Simulation summary

When orthorhombic GaAl₆PAs₆ (space group Imm2, #44) is calculated with PET-OMAD-S+D3(BJ) (machine-learned potential), the mean atomic volume is 21.9 Å^3/atom. When Na2Mn2AsSb (space group P4mm) is calculated with PET-OMat-S (machine-learned potential) (remark: doubtful: it relaxed to a cell whose proportions differ from the given one's by over 8%), the mean atomic volume is 20.3 Å^3/atom. When cubic cesium hexaiodostannate (Cs₂SnI₆) (space group Fm3̄m, #225) is calculated with PET-OMAD-S+D3(BJ) (machine-learned potential), the mean atomic volume is 39.1 Å^3/atom. As measured, it has a volume of 43.67 Å³/atom (293 K, diffraction). When α-quartz GeO2 (space group P3221) is calculated with PBEsol, the mean atomic volume is 13.6 Å^3/atom. As measured, GeO2 (P3221) has a volume of 13.53 Å³/atom (diffraction). We ran r2SCAN on monoclinic ordered Hf₀.₅Zr₀.₅O₂ (space group Pc, #7) (biaxially strained by -1.6% in the (001) plane) and found that its mean atomic volume is 11.0 Å^3/atom. We ran PBEsol on tetragonal ordered W₀.₅Mo₀.₅Si₂ (space group P4/mmm, #123) (+1% [110] uniaxial strain) and found that its mean atomic volume is 13.4 Å^3/atom. We ran PET-OMAD-S+D3(BJ) (machine-learned potential) on zinc-blende indium arsenide (space group F4̄3m, #216) (biaxially strained by -2.4% in the (001) plane) and found that its mean atomic volume is 26.8 Å^3/atom. Experiment gives unstrained InAs (F-43m) a volume of 27.79 Å³/atom (diffraction). When trigonal VMoN₂ (space group P3̄m1, #164) (+3% [0001] uniaxial strain) is calculated with PBEsol, the mean atomic volume is 9.3 Å^3/atom. We ran PBEsol on cubic cobalt (Co) (space group Fm3̄m, #225) and found that its mean atomic volume is 10.4 Å^3/atom. Experiment gives it a volume of 11.13 Å³/atom (291 K, diffraction). When hexagonal CaCdAsBr (space group P6̄m2, #187) is calculated with PBEsol, the mean atomic volume is 29.9 Å^3/atom. When monoclinic ordered Sn₀.₃₇₅Si₀.₆₂₅ (space group Cm, #8) is calculated with PBEsol, the mean atomic volume is 24.9 Å^3/atom. When CsCl-type TiRu (pressure: 4.5 GPa) is calculated with PBEsol, the mean atomic volume is 13.9 Å^3/atom. As measured, TiRu (Pm-3m) at ambient pressure has a volume of 14.42 Å³/atom (diffraction).